First-principles data

With r²SCANh, we obtain for In8N2AsP3Sb2 (C2) a calculated bandgap energy of 0.5 eV. With DD-RSH-CAM, we obtain for C16H4F6P2Te2 (P-1) a calculated bandgap energy of 2.4 eV. With HSE06, we obtain for beta-Zn2V2O7 a calculated bandgap energy of 3.9 eV. Calculations on Ta2TiWCo8 (P-4m2) (at 6 GPa) with LDA yield a calculated bandgap energy of 0.0 eV. Calculations on C7H5Br2NO2 (P-1) with TASK yield a calculated bandgap energy of 3.3 eV. With r²SCAN+D4, we obtain for In2AlN3 (I4/mmm) a calculated bandgap energy of 1.4 eV. With HSE06, we obtain for NaAg3HfTe4 (P-43m) a calculated bandgap energy of 2.4 eV. With r2SCAN, we obtain for GeO (P4/nmm) a calculated bandgap energy of 2.1 eV. With GW (G₀W₀@PBEsol), we obtain for hcp Cu (P63/mmc) a calculated bandgap energy of 0.0 eV. Experiment gives Cu (Fm-3m) a band gap of 0 eV (a metal, no gap). Calculations on TeO2 (C2/c) (+4.5% shear strain between [100] and [010]) with HSE06+D3 yield a calculated bandgap energy of 3.9 eV. In experiments on unstrained TeO2 (α, P41212), the optical gap is 3.75 eV. With DSH, we obtain for Na2TeF6 (P-31m) (P-31m order with 67% unlike pairs) a calculated bandgap energy of 8.0 eV. Calculations on YSb2O4Cl (P4/mmm) with HSE12 yield a calculated bandgap energy of 1.9 eV. With PBEsol, we obtain for Ba2Ag4Sn2SeS5Te2 (P1) a calculated bandgap energy of 0.4 eV. Calculations on C12H12Br4CuN2 (P-1) (+0.8% biaxial strain in the (100) plane) with HSE06+D3(BJ) (remark: doubtful: a missing or small moment may come from starting with too little spin, or none) yield a calculated bandgap energy of 0.0 eV. With TASK, we obtain for Bi2Se3 (P31c) (+2% biaxial strain in the (10-10) plane, other dimensions held) a calculated bandgap energy of 1.8 eV. Experimentally, unstrained Bi2Se3 (trigonal layered, R-3m) has a band gap of 0.2 eV (optical measurement). Calculations on LaYAg3Zn (Cm) (-1% biaxial strain in the (100) plane) with r2SCAN yield a calculated bandgap energy of 0.0 eV.